Crystal; Symmetry; System; Theory; Remark; Result; measured
monoclinic Mg₄TiSiO₈; C2/m; -; B1WC; -; "computed widest band gap in the vicinity of the Fermi level 4.268 eV; computed ε(lowest unoccupied) − ε(highest occupied) 4.268 eV"; -
RhSbSe4; C2/m; sheet, 2 layers; HISS+SOC; -; IP 6.42 eV; -
marrite (AgPbAsS₃); -; (001) slab, 3.6 Å film; hybrid DFT (HSE06); -; specific surface energy 0.15 J/m2; -
InGaSe2; P-6m2; neutral In-on-Se antisite (site 1 of 4), 48-atom cell, from the pure elements; rVV10; -; ΔEf 2.26 eV; -
Ni6AgS8; R-3; neutral S vacancy (next to 4 Ni), 30-atom cell; SOGGA; -; D(E) averaged from about 0.4 eV below to about 0.4 eV above EF 0.575 states/eV per atom; -
hexagonal HfMn₂O₃; P6̄2c; -; HSE03; -; "D(E) averaged from about 0.4 eV below to about 0.4 eV above EF 0.241 states/eV per atom; electron spin polarization in an energy window around EF -85.70 %; highest spin magnetic moment among all atomic sites 4.210 μ_B; mixing enthalpy with respect to P6̄2m HfO and P6̄2m MnO -92.20 meV per atom"; -
orthorhombic K₂CuVS₄(100) surface; Fddd; 6.7 Å film; hybrid DFT (HSE06); doubtful; electron affinity (EA) 3.81 eV; -
monoclinic Sc₂Br₂Cl; C2/m; -; HSE06+D3(BJ); -; "computed widest band gap in the vicinity of the Fermi level 1.175 eV; computed ε(lowest unoccupied) − ε(highest occupied) 1.175 eV"; -
monoclinic La₂Al₂SiGeO₁₀; C2; -; SevenNet-l3i5+D3(BJ) (machine-learned potential); -; E_form -3.00 eV/atom; -
orthorhombic HfPtPd₂(001) surface; Cmcm; 6.9 Å film; DFT-PBEsol; -; specific surface energy 1.87 J/m2; -
tetragonal Y₄InSe₂S; I4/mmm; -; HSEsol; -; "single-crystal elastic constant C33 202.1 GPa; single-crystal elastic constant C44 30.79 GPa; mixing enthalpy with respect to I4/mmm Y₄InSe₃ and I4/mmm Y₄InS₃ 2.694 meV per atom; Voigt-Reuss-Hill Poisson ratio ν_VRH 0.250; polycrystalline longitudinal elastic wave velocity vl 4.992 km s⁻¹; transverse elastic wave velocity in the polycrystal 2.881 km s⁻¹"; -
4H(b)-TaSe₂; -; Cl_Se center (site 1 of 2), 1 in 24; rev-vdW-DF2; -; D(E) averaged from about 0.4 eV below to about 0.4 eV above EF 0.574 states/eV per atom; -
Fe3Pt4Ni2; C2/m; (100) surface, 11.8 Å film; DFT (r2SCAN); -; "D(E) averaged from about 0.2 eV below to about 0.2 eV above EF 0.686 states/eV per atom; electron spin polarization in an energy window around EF -54.55 %"; -
Pd2CoNiGe2; P-4m2; -; DFT (LDA); -; D(E) averaged from about 0.4 eV below to about 0.4 eV above EF 0.552 states/eV per atom; -
beta-Lu₂Si₂O₇; -; Se_Si center, 1 in 6; hybrid DFT (HSE06); -; "computed widest band gap in the vicinity of the Fermi level 5.433 eV; computed ε(lowest unoccupied) − ε(highest occupied) 5.433 eV"; undoped Lu2Si2O7 (C2/m): optical gap = 7.15 eV (10 K, exciton peak in synchrotron VUV luminescence excitation)
monoclinic Hf₃TiS₂Se₆; C2/m; nanosheet, 1 layer; DFT (LDA); -; IP 5.67 eV; -
monoclinic Fe₂Co₄PdPt₅; Cm; -; EAM (force field); doubtful: the cell and its end members may not have kept one structure; mixing enthalpy with respect to P3m1 FeCo₂Pd₃ and P3m1 FeCo₂Pt₃ -3.877 meV per atom; -
cubic TiMn₂Sb(110) surface; Fm3̄m; 6.4 Å film; DFT (r2SCAN); doubtful; "D(E) averaged from about 0.2 eV below to about 0.2 eV above EF 0.457 states/eV per atom; electron spin polarization in an energy window around EF -36.15 %; highest spin magnetic moment among all atomic sites 3.873 μ_B"; -
orthorhombic LaLu₃Ni₄Sn₂; Amm2; -; DFT-PBEsol; -; "D(E) averaged from about 0.4 eV below to about 0.4 eV above EF 0.608 states/eV per atom; mixing enthalpy with respect to P4/mbm La₂Ni₂Sn and P4/mbm Lu₂Ni₂Sn 15.87 meV per atom"; -
hexagonal Co₃Pd₂; P6̄m2; -; hybrid DFT (HSE06); -; "D(E) averaged from about 0.4 eV below to about 0.4 eV above EF 0.470 states/eV per atom; electron spin polarization in an energy window around EF -53.65 %; highest spin magnetic moment among all atomic sites 2.372 μ_B"; -
cubic Sr₂TiRuO₆; Fm3̄m; -; DFT-PBEsol; -; E_form -2.59 eV/atom; -
elpasolite-type K₂LiFeF₆; -; O_F center, 1 in 24; hybrid DFT (HSE06); -; "computed widest band gap in the vicinity of the Fermi level 3.928 eV; computed ε(lowest unoccupied) − ε(highest occupied) 3.928 eV; total magnetization of the cell 19 μ_B; highest spin magnetic moment among all atomic sites 4.258 μ_B"; -
cubic CoNi₃Mn₄; Im3̄m; -; MEAM (force field); -; volume 11.6 Å^3/atom; -
TiAl2; I41/amd; Co substituting for Al (next to 8 Al and 4 Ti), 1 in 16; DFT-PBEsol; -; D(E) averaged from about 0.4 eV below to about 0.4 eV above EF 0.541 states/eV per atom; -
trigonal InAl₃P₂Sb₂(112̄0) surface; P3m1; 8.3 Å film; SCAN+rVV10; -; computed electronic band gap 1.47 eV; -
A15 Cr₃Ir; -; Mo_Ir center, 1 in 8; r²SCAN+rVV10+SOC; -; D(E) averaged from about 0.4 eV below to about 0.4 eV above EF 1.217 states/eV per atom; -
orthorhombic Cs₂InBr₂Cl₃; Fmm2; -; PET-OMat-S+D3(BJ) (machine-learned potential); -; "transverse elastic wave velocity in the polycrystal 0.991 km s⁻¹; θD^el 98.47 K"; -
tetragonal Au₅Zn₄Ge(101) surface; P4/mmm; 6.3 Å film; DFT (r2SCAN); -; D(E) averaged from about 0.2 eV below to about 0.2 eV above EF 0.369 states/eV per atom; -
MgP4; P21/c; -; WC; -; volume 19.4 Å^3/atom; volume = 19.46 Å³/atom (diffraction)
Hf6In2N; Fm-3m; neutral In vacancy, 36-atom cell; DFT (r2SCAN); -; "average outward breathing displacement of the defect's nearest neighbours 0.022 Å; largest displacement of a host atom 0.055 Å"; -
La4IrPdTe2; P2/m; neutral Ir vacancy, 32-atom cell; r²SCAN+SOC; -; D(E) averaged from about 0.4 eV below to about 0.4 eV above EF 0.689 states/eV per atom; -
tetragonal ZrTi₂TaGe₂; P4mm; V_Ti⁰ center, 24-atom cell, from the pure elements; DFT (r2SCAN); -; ΔEf 1.78 eV; -